First-principles data

Y2CoAl in P63/mmc by r2SCAN → average volume per atom 23.7 Å^3/atom
WVNa5Se8 in #5 by r2SCAN+rVV10 → average volume per atom 26.8 Å^3/atom
KZn4P3 in Cmcm by r2SCAN → average volume per atom 19.0 Å^3/atom [experimental value: KZn4P3 (R-3m): volume = 20.19 Å³/atom (200 K, diffraction)]
MgTe2O5 in #60 by r2SCAN+rVV10 → average volume per atom 14.3 Å^3/atom [experimental value: volume = 14.44 Å³/atom (295 K, diffraction)]
Ru2ScB2 in #70 by r2SCAN → average volume per atom 13.4 Å^3/atom
InBiSrBaSeS4 in #36 by r2SCAN+rVV10 → average volume per atom 26.8 Å^3/atom
Ni12Sc2Ge7 in #174 by r2SCAN → average volume per atom 13.0 Å^3/atom
CuYI4 in #125 by r2SCAN+D4 → average volume per atom 34.2 Å^3/atom
Al2ZnSiN4 in #31 by r2SCAN → average volume per atom 10.3 Å^3/atom
SnIrTiLi in #216 by r2SCAN+rVV10 → average volume per atom 15.3 Å^3/atom
Sr3Ir2O9 in R-3c by r2SCAN → average volume per atom 13.0 Å^3/atom
Hf2B2O7 in #11 by HSE06 → average volume per atom 9.8 Å^3/atom
Zn3Bi2B7N7 in #143 by r2SCAN → average volume per atom 22.0 Å^3/atom
PaSc2CsS4 in #194 by r2SCAN → average volume per atom 22.2 Å^3/atom
Zr2SrBaO6 in #26 by r2SCAN → average volume per atom 14.4 Å^3/atom
La3Fe2Sb6 in P2/c by r2SCAN → average volume per atom 27.5 Å^3/atom